Computed values

[PBEsol] Sr2H2O2ClBr (space group P3m1, no. 156): min. optical phonon freq. at Γ (imag. as negative) = 38.74 cm^-1, mean electronic dielectric constant ε∞ = 2.994, n_avg (long-wavelength limit, mean over directions) = 1.730, optical anisotropy Δn (ne − no) = -0.019
[PBEsol] RaBi2O6 (space group P-31m, no. 162): conduction-band effective mass = 0.38 m0
[AM05] Au3Ni (space group P63/mmc): density of states within about 0.2 eV of the Fermi energy = 0.598 states/eV per atom
[r²SCAN+rVV10] stannous sulfide (SnS) (space group Cmc21, no. 36), under biaxial strain of -3% in the (001) plane: lattice constant a = 3.861 Å, lattice parameter b = 11.13 Å, cell parameter along the c axis = 4.499 Å, volumetric mass density = 5.180 g/cm3, average nearest-neighbor distance ⟨dNN⟩ = 2.604 Å, shortest bond length from S to its first coordination sphere = 2.604 Å [experimental value: unstrained SnS (herzenbergite, Pnma): density = 5.22 g/cm³]
[HISS] Sn2GePb9 (space group P3m1, no. 156): calculated band gap = 0.00 eV
[HISS] Zr5Zn (space group P-62m, no. 189), under +0.75% shear between [1-100] and [11-20]: density of states within about 0.2 eV of the Fermi energy = 0.494 states/eV per atom, elastic strain energy = 0.230 meV/atom, τ = 0.431 GPa
[r²SCAN+SOC] SrP (space group C2/m, no. 12): cell volume per atom = 31.4 Å³ per atom [experimental value: SrP (P-62m): volume = 28.14 Å³/atom (diffraction)]
[MACE-MPA-0 (machine-learned potential)] SrAg3AlGa (space group P63/mmc): cell volume per atom = 21.6 Å³ per atom
[rVV10] 1T-tantalum disulphide, uniaxially strained by +3.6% along [11-20]: calculated band gap = 0.00 eV
[GW (G0W0@HSE06)] MgSe (space group P42/mnm), +1.6% biaxial strain in the (100) plane, other dimensions held: calculated band gap = 4.41 eV [experimental value: unstrained MgSe (zinc blende, F-43m): band gap = 4.05 eV (300 K)]
[r²SCAN] Ga4PN2Sb (space group R3m, no. 160) (remark: doubtful: the cells may differ in a second way, such as a distortion that only some of them made, so their differences needn't come from the stated change): min. optical phonon freq. at Γ (imag. as negative) = 24.30 cm^-1
[r²SCAN+D3(BJ)] beta-Y2Si2O7 (space group C2/m): cell volume per atom = 12.9 Å³ per atom [experimental value: volume = 12.91 Å³/atom (100 K, diffraction)]
[r²SCAN] Cd3ZnSe4 (space group R3m, no. 160): ΔEf = -0.76 eV/atom
[BLYP] famatinite Cu3SbS4 (space group I-42m): ΔEf = -0.24 eV/atom [experimental value: formation enthalpy = -248 kJ/mol (powder, 298 K, EMF)]
[PET-MAD-S 1.6 (machine-learned potential)] In6AsPS4 (space group C2/m, no. 12): cell volume per atom = 22.1 Å³ per atom
[r²SCAN] ZrCuGe (space group P63/mmc): ΔEf = -0.60 eV/atom
[TM] CdHg2Se3 (space group P3m1, no. 156): ΔEf = -0.25 eV/atom
[r²SCAN] AgCuZnSiTeSe3 (space group P1, no. 1): directional harmonic mean hole mass ⟨1/mh*⟩⁻¹ = 0.336 m0, highest Gamma-point phonon wavenumber of the calculated cell = 376.1 cm^-1, ΔH_mix relative to AgCuZnSiSe4 (I-4) and AgCuZnSiTe4 (I-4) = 11.44 meV/atom
[r²SCANh] Sr2SiF8 (space group C2/m, no. 12): calculated Eg^dir = 8.660 eV
[PET-OMat-S (machine-learned potential)] Zn3WN4 (space group I-42m, no. 121): B0 = 138 GPa
[r²SCAN] La4Te3SeCl4 (space group Fmm2, no. 42) (remark: doubtful: it includes the strain energy of another functional's geometry): ΔH_mix relative to LaSeCl (Pmmn) and LaTeCl (Pmmn) = 9.041 meV/atom
[PET-MAD-S 1.6 (machine-learned potential)] Hf2Ge (space group I4/mcm): cell volume per atom = 19.1 Å³ per atom
[GFN1-xTB (tight binding)] Pb4HgSe3Te2 (space group R3m, no. 160): cell volume per atom = 27.0 Å³ per atom
[PET-OMat-S (machine-learned potential)] Hg5SeTe4 (space group I-4m2, no. 119): ΔEf = -0.16 eV/atom